Simulation summary

According to PET-OMat-S (machine-learned potential), rock salt barium selenide (Fm-3m) has a volume per atom of 37.4 A^3/atom. Experimentally, BaSe (Fm-3m) has a volume of 35.94 Å³/atom (diffraction).
At the DFT-PBE level, LiAgNb2O6 (R3) (+3.6% biaxial strain in (0001), no Poisson relaxation) (remark: doubtful) shows a hole effective mass mh* harmonically averaged over directions of 3.102 mₑ.
At the DFT-PBE level, HfTi5N6 (P-6m2) shows a volume per atom of 10.1 A^3/atom.
According to GFN1-xTB (tight binding), GaAlAs2 (P3m1) (+2.4% (0001) biaxial strain) has a volume per atom of 23.6 A^3/atom.
At the DFT-PBE level, Ta3W2Ru5 (P2/m) (+2% biaxial strain in (001), no Poisson relaxation) shows a DOS near EF (about ±0.2 eV) of 0.627 states/eV per atom and an average in-plane stress (tensile positive) of 10.69 GPa.
According to mBJ, Li2SbOF5 (P3_1) (+1.6% (0001) biaxial strain) has a calculated bandgap of 4.67 eV.
According to DFT (r2SCAN), MgZnO2 (R3m) (-0.75% (10-10) biaxial strain) (remark: doubtful) has a hole effective mass mh* harmonically averaged over directions of 0.850 mₑ.
At the MACE-MPA-0 (machine-learned potential) level, BaFe2PbO6 (P4/mmm) (remark: without LO-TO splitting) shows a highest-frequency Γ mode without LO–TO splitting of 419 1/cm.
At the DFT-PBE level, Hf2RhGa (Pmmm) (in the Ti2RhGa lattice) shows a DOS near EF (about ±0.2 eV) of 0.690 states/eV per atom and an average electron speed at the Fermi level of 4.420 10⁵ m/s.
At the DFT-PBEsol level, CdHg4ZnSe6 (Cm) shows a ΔHf of -0.34 eV atom⁻¹.
At the PET-OMat-S (machine-learned potential) level, HfMoC2 (R-3m) shows a volume per atom of 11.3 A^3/atom.
According to PBE+D3, BaAs2 (P6/mmm) (in the BaSi2 lattice) has a DOS near EF (about ±0.2 eV) of 0.317 states/eV per atom.
According to PET-OMat-S (machine-learned potential), NbVN2 (P-6m2) has a ΔHf of -1.12 eV atom⁻¹.
At the B3LYP level, Al4PAs2Sb (R3m) shows a calculated bandgap of 1.71 eV.
According to DFT (r2SCAN), TiWRuAl2 (I4mm) has a volume per atom of 14.8 A^3/atom.
At the PET-OMat-S (machine-learned potential) level, TaCd3 (Pm-3m) shows a volume per atom of 19.9 A^3/atom.
According to DFT-PBEsol, MnAu (Pm-3m) (remark: not the ground state) has a magnetization M of 2.02 μ_B/atom.
According to PBE+D3(BJ), bismuth telluride (R-3m) (-2.25% biaxial strain in (0001), no Poisson relaxation) has a mean nearest-neighbour (NN) spacing of 3.073 angstrom, a min. Bi–1NN distance of 3.041 angstrom and a longest Bi–neighbour distance in the first coordination sphere of 3.200 angstrom.
According to DFT-PBEsol, α-lead fluoride has a length of lattice vector a of 6.395 angstrom, a cell length b of 3.857 angstrom, a c of 7.653 angstrom, a density of 8.628 g/cm^3 and a mean nearest-neighbour (NN) spacing of 2.415 angstrom. In the lab, it shows a = 6.447, b = 3.902, c = 7.651 Å (cotunnite (alpha), powder, 300 K, Pnma setting, x-ray diffraction, on the paper's own axes) and a density of 8240 kg/m³ (orthorhombic, 298 K).
At the MACE-MPA-0+D3(BJ) (machine-learned potential) level, ZrTiS2Se2 (P3m1) (-1.5% (0001) biaxial strain) shows a lowest zone-centre optic mode frequency (negative when imaginary) of 31.45 1/cm.
According to PBE+D3(BJ), MoAsBr (R3m) (2 GPa) has a lowest zone-centre optic mode frequency (negative when imaginary) of 147.7 1/cm.
According to DFT (r2SCAN), Cs2FBr (Fm-3m) has a ΔHf of -2.33 eV atom⁻¹.
According to PBE+D3(BJ), InAlS3 (Cm) has a min. In–1NN distance of 2.463 angstrom and a longest In–neighbour distance in the first coordination sphere of 2.679 angstrom.
At the PET-OMAD-S (machine-learned potential) level, ScHf3 (P63/mmc) (+0.8% uniaxial strain along [0001]) shows a strain energy of 0.522 meV per atom and a longitudinal stress in uniaxial tension (+) or compression (−) of 0.988 GPa.